Computed values

* YCo5 (P6/mmm, no. 191), -1% uniaxial strain along [11-20]: DFT-PBEsol c 3.900 Å, crystal density 8.132 g/cc, nearest-neighbor distance averaged over all atoms 2.456 Å, shortest Co nearest-neighbour distance 2.388 Å, distance from cobalt to the furthest atom in its first coordination sphere 2.417 Å, average transverse strain 0.341 % [measured: unstrained YCo5 (CaCu5 type, P6/mmm): density = 7.618 g/cm³ (X-ray density); unstrained YCo5 (P6/mmm): a = 4.951, c = 3.975 Å (diffraction)]
* Fe5BGe2 (I4/mcm, no. 140), +3% biaxial strain in the (100) plane: DFT-PBEsol c 4.604 Å, crystal density 8.013 g/cc, nearest-neighbor distance averaged over all atoms 2.227 Å, shortest Fe nearest-neighbour distance 2.160 Å, distance from iron to the furthest atom in its first coordination sphere 2.387 Å, relative change in the (100) interplanar spacing -2.187 %
* Co2ZrSi2 (I4/mmm, no. 139), -2% uniaxial strain along [100]: DFT-r2SCAN c 9.650 Å, crystal density 6.694 g/cc, nearest-neighbor distance averaged over all atoms 2.342 Å, shortest Co nearest-neighbour distance 2.211 Å, distance from cobalt to the furthest atom in its first coordination sphere 2.231 Å, average transverse strain 0.561 %
* ZrMn2Pd9 (P4/mmm, no. 123), +2.4% uniaxial strain along [100]: DFT-PBEsol c 11.52 Å, crystal density 10.80 g/cc, nearest-neighbor distance averaged over all atoms 2.714 Å, shortest Pd nearest-neighbour distance 2.677 Å, distance from palladium to the furthest atom in its first coordination sphere 2.813 Å, average transverse strain -0.883 %